Computed values

L12 NbRh3, -3% biaxial strain parallel to (110) by HSE06 => average volume per atom 14 A^3/atom; vs expt.: unstrained NbRh3 (Pm-3m): volume = 14.34 Å³/atom (diffraction)
ScZn2Al (P4/mmm) by r2SCAN => resistivity ρ at 300 K 14 μΩ·cm
tetragonal SnGe3Si6 (I-4m2, No. 119), uniaxial [110] strain of -3% by LDA (VWN) => theoretical bandgap energy 0.0 eV
hexagonal Ag3Cu2In (P-6m2, No. 187) by PBEsol => average volume per atom 16 A^3/atom
rhombohedral Li2NaInCl6 (R3, No. 146), ε_biax = -2.4% in the (10-10) plane, all other strains zero by r2SCAN => theoretical bandgap energy 4.4 eV
cubic Nb6RhAu (Pm-3, No. 200) by PBEsol => polycrystalline longitudinal sound velocity 5.580 km/s, transverse wave speed cT in a polycrystalline solid 2.872 km/s, Debye temperature from elastic constants 372.8 K
orthorhombic Al3GaP2As2 (Amm2, No. 38), uniaxial [100] strain of -1.6% by HISS => theoretical bandgap energy 2.1 eV
tetragonal Na2MgSiS4 (I-42m, No. 121) by HSE06 => formation energy -1.2 eV/atom
cubic Ta2CrRu (Fm-3m, No. 225) by HSE06 => formation energy -0.2 eV/atom
NiAlP (F-43m) by r2SCAN (remark: without LO-TO splitting) => highest phonon wavenumber at q = 0 (without LO–TO splitting) 321 cm-1
monoclinic Lu2ScCo3C6 (C2, No. 5) by r2SCAN => N(E) within ~0.4 eV of EF 0.396 states/eV per atom, ω_max(Γ) of the simulation cell 1348 cm-1, E_mix (ref. ScCoC2 and LuCoC2, both Amm2) 6.258 meV/atom
tetragonal HfAuAg (I4mm, No. 107) by BEEF-vdW => ab-plane ρ × λ 21.35 10⁻¹⁶ Ω m², ρλ along the c-axis 39.59 10⁻¹⁶ Ω m²
monoclinic KNaYScS4 (P2/m, No. 10) by SOGGA => hole conductivity effective mass (directional harmonic mean) 0.503 m_0
Rb2TeO3 (P321), +1.5% biaxial strain in the (0001) plane, other dimensions held by PET-OMAD-S (machine-learned potential) (remark: without LO-TO splitting) => highest phonon wavenumber at q = 0 (without LO–TO splitting) 728 cm-1
orthorhombic Ti3Se (Cmcm, No. 63) by PBEsol => minimum optical phonon frequency ω_min at the Γ point (imaginary modes negative) 96.90 cm-1
wurtzite AlN (P63mc) by PBEsol => c44 111.7 GPa, Poisson's ratio νH in the Hill approximation 0.253, polycrystalline longitudinal sound velocity 10.54 km/s, transverse wave speed cT in a polycrystalline solid 6.067 km/s, Debye temperature from elastic constants 917.1 K; vs expt.: C44 = 125 GPa (wurtzite, 298 K), Poisson's ratio = 0.24 (ceramic), longitudinal speed of sound = 10400 m/s (single crystal, thickness extensional mode), transverse speed of sound = 6360 m/s, Debye temperature = 950 K (hexagonal, from elastic constants, from polycrystalline elastic constants)
tetragonal TiPtAl2 (P4/mmm, No. 123) by TM => average volume per atom 15 A^3/atom
Hf2NbNi6Ga3 (Immm) by PBEsol => theoretical bandgap energy 0.0 eV
rhombohedral InGaS2 (R3m, No. 160), uniaxial [0001] strain of -1% by HSE12 => theoretical Eg^dir 2.246 eV
cubic InN (F-43m, No. 216), -1.5% biaxial strain parallel to (110) by r2SCAN (remark: without LO-TO splitting) => highest phonon wavenumber at q = 0 (without LO–TO splitting) 475 cm-1; vs expt.: InN (F-43m): highest zone-centre phonon = 457 cm⁻¹ (film, Raman scattering)
rhombohedral Ti2SnN (R-3m, No. 166) by HSE06 (remark: without LO-TO splitting) => highest phonon wavenumber at q = 0 (without LO–TO splitting) 602 cm-1
In2O3 (R-3), +1.5% shear strain between [11-20] and [1-100] by PBEsol (remark: doubtful) => mean electronic dielectric constant ε∞ 4.839, n∞ (orientational average) 2.200; vs expt.: unstrained In2O3 (Ia-3): electronic permittivity = 4.08 (single crystal); unstrained In2O3 (cubic, Tl2O3 type, Ia-3): refractive index = 2.08 (at 589.3 nm)
rhombohedral SnZnS2 (R3m, No. 160) by rev-vdW-DF2 => hole conductivity effective mass (directional harmonic mean) 0.560 m_0, VRH shear modulus G 15.38 GPa, VRH Young's modulus 38.89 GPa, c11 83.55 GPa, c12 29.52 GPa
Hf2AgIn (P4/mmm) by WC => average volume per atom 20 A^3/atom
orthorhombic BaCaSnBi (Pmmm, No. 47) by HSE06 => minimum optical phonon frequency ω_min at the Γ point (imaginary modes negative) 44.43 cm-1
orthorhombic LiSe (Immm, No. 71) by r2SCAN => average volume per atom 19 A^3/atom
Sn3VS7Te (P3m1), on the lattice of Sn3ZrS7Te by r2SCAN+D3(BJ) => N(E) within ~0.4 eV of EF 0.191 states/eV per atom, spin polarization near the Fermi level 67.76 %, maximum atom-resolved spin moment 1.537 μ_B
t-Se, +1.5% biaxial strain parallel to (0001) by PET-OMat-S+D3(BJ) (machine-learned potential) => ΔE vs. the undeformed cell 1.066 meV/atom, mean in-plane stress (negative in compression) 0.441 GPa
orthorhombic CoAsS (Pmn21, No. 31), [010], [001] shear strain component = +2.4% by PBEsol => N(E) within ~0.2 eV of EF 0.088 states/eV per atom, ΔE vs. the undeformed cell 3.490 meV/atom, shear stress 3.265 GPa
fluorite-type CoSi2, +1% biaxial strain parallel to (110) by PBEsol => average volume per atom 13 A^3/atom; vs expt.: unstrained CoSi2 (Fm-3m): volume = 12.87 Å³/atom (diffraction)
tetragonal Ta5Mo2 (I4/mmm, No. 139) by HSE06 => N(E) within ~0.2 eV of EF 0.915 states/eV per atom
rhombohedral LuHBr (R-3m, No. 166) by r2SCAN+D3(BJ) => formation energy -1.5 eV/atom